Simulation summary

We ran DFT-r2SCAN on LiGaSnSe4 [I-4] and found that its computed smallest direct gap is 1.868 eV. We ran GAM on hexagonal RbTlSc2S4 [P-6m2, no. 187] and found that its bulk modulus is 47 GPa. We ran GFN1-xTB (tight binding) on cubic Pd7Cu [Fm-3m, no. 225] and found that its longitudinal speed of sound in a polycrystal is 3.864 km/s, its transverse speed of sound in a polycrystal is 1.244 km/s and its elastic Debye temperature is 169.3 K. We ran BEEF-vdW on tetragonal ordered ScW0.5Mo0.5 [P4mm, no. 99] and found that its volume is 19.7 Å³/atom. When orthorhombic Rb3NbSe3Te [Cmc21, no. 36] (Cm chemical order, 40% hetero-pairs) is calculated with DFT-r2SCAN, the formation energy is -1.25 eV/atom. We ran DFT-HSE06 on Ba2YFe3O8 [P4/mmm] and found that its largest spin moment on one atom is 4.253 μB. Measurements on Ba2YFe3O8 (P4/mmm) find an ordered moment of 3.8 μB (for Fe, 10 K, neutron diffraction). When monoclinic Cu2HgSiSSe3 [Cm, no. 8] is calculated with PBEsol+U, the volume is 21.3 Å³/atom. We ran DFT (LDA) on BiAs3Te6 [P21/m] (remark: doubtful: it includes the strain energy of another functional's geometry) and found that its formation energy is 0.02 eV/atom. When trigonal Mo2B [P-31m, no. 162] (cell parameters taken from Mo2C) is calculated with GAM, the computed band gap is 0.00 eV. Experiment gives unstrained Mo2B (I4/mcm) a band gap of 0 eV (a metal, no gap). When trigonal In4Ga2Te3Se3 [P3m1, no. 156] is calculated with PET-MAD-S 1.6+D3(BJ) (machine-learned potential), the shear modulus (Hill average) is 14.24 GPa, the Young's modulus (Hill average) is 35.09 GPa, the elastic constant C11 is 67.64 GPa, the elastic constant C12 is 19.94 GPa, the elastic constant C13 is 9.98 GPa and the elastic constant C33 is 19.72 GPa. When tetragonal SrMn3O4 [P4/mmm, no. 123] is calculated with DFT-PBEsol (remark: doubtful), the spin polarisation near the Fermi level is -44.08 %. We ran r2SCAN+rVV10 on C10H24N2NiO6 [C2] (at 4 GPa) (remark: doubtful: two programs disagree under rVV10) and found that its change in volume is -16.98 %. We ran r2SCAN+D3(BJ) on NbF4 [I4/mmm] (remark: doubtful: the average over energy may be far from the value at the Fermi level itself, and can even change the other way) and found that its density of states within about 0.2 eV of the Fermi level is 0.422 states/eV per atom. When orthorhombic Rb2I3BrF2 [Amm2, no. 38] (Amm2 chemical order, 0% hetero-pairs) is calculated with DFT (LDA) (remark: doubtful: it includes the strain energy of another functional's geometry), the energy relative to the I4mm order is 16.76 meV/atom. We ran SevenNet-l3i5 (machine-learned potential) on Pt12In2AlGa [I4/mmm] and found that its volume is 15.9 Å³/atom. When triclinic C7H5Br2NO2 [P-1, no. 2] (pressure: 4.5 GPa) is calculated with MACE-MPA-0+D3(BJ) (machine-learned potential), the volume is 10.6 Å³/atom. As measured, C7H5Br2NO2 (P-1) at ambient pressure has a volume of 12.35 Å³/atom (293 K, diffraction). When monoclinic SnVS3Se [Pm, no. 6] is calculated with DFT-r2SCAN, the computed band gap is 0.00 eV. We ran MS-B86bl on elpasolite Cs2KCrF6 and found that its volume is 19.9 Å³/atom. Measurements on it find a volume of 18.25 Å³/atom (diffraction). We ran DFT-r2SCAN on trigonal VHf3S4Te4 [P3m1, no. 156] (under +3.6% shear between [11-20] and [0001]) and found that its net magnetic moment is 0.10 μB/atom. When rhombohedral C4Cl3CoO4Ge [R3, no. 146] (pressure: 1.5 GPa) is calculated with r2SCAN+rVV10, the mean electron effective mass is 1.93 m_e. When cubic Ni [Pm-3n, no. 223] is calculated with PBEsol+DMFT, the largest lasting moment of a d shell in the paramagnet is 0.382 μB, the largest instantaneous moment of a d shell is 1.041 μB and the mass enhancement of the quasiparticles is 2.510. We ran DFT-PBEsol on Ca2ReRh3 [R-3m] and found that its formation energy is -0.25 eV/atom. When cubic CaLaIn4 [F-43m, no. 216] is calculated with mBEEF, the volume is 27.1 Å³/atom. When orthorhombic Co6PdNi [Pmm2, no. 25] is calculated with EAM (force field) (remark: without LO-TO splitting), the highest zone-center phonon frequency is 307 cm-1. When rhombohedral ordered Hg0.5Cd0.5S [R3m, no. 160] is calculated with DFT-r2SCAN, the formation energy is -0.49 eV/atom. We ran DFT-HSE06 on monoclinic La3AsS3 [P21/m, no. 11] (+0.8% uniaxial deformation along [001]) and found that its volume is 29.1 Å³/atom. We ran PET-OMat-S (machine-learned potential) on orthorhombic MnCo4Ga3 [Pmmm, no. 47] (+0.8% equibiaxial strain in (100)) and found that its energy relative to the unstrained cell is 0.843 meV/atom and its mean in-plane stress, positive in tension is 1.385 GPa. We ran DFT-r2SCAN on tetragonal NiTaF6 [P4/mmm, no. 123] (P4/mmm chemical order, 33% hetero-pairs) and found that its net magnetic moment is 0.25 μB/atom. When orthorhombic PtPdSi2 [Pmc21, no. 26] is calculated with DFT-r2SCAN, the lattice constant a is 3.543 Å, the lattice constant b is 6.047 Å, the lattice constant c is 5.584 Å, the density is 9.930 g/cm³ and the mean distance to the nearest neighbour is 2.428 Å. When Ca3Sc3Sn2TaO14 [P321] is calculated with DFT-HSE06, the volume is 14.1 Å³/atom. We ran DFT-PBEsol on orthorhombic Ga2STe2 [Imm2, no. 44] (-1.5% equibiaxial strain in (100)) and found that its volume is 27.2 Å³/atom. When trigonal Ti4Al2CN [P-31m, no. 162] (pressure: 20 GPa) is calculated with PET-OMAD-S (machine-learned potential), the volume is 11.8 Å³/atom.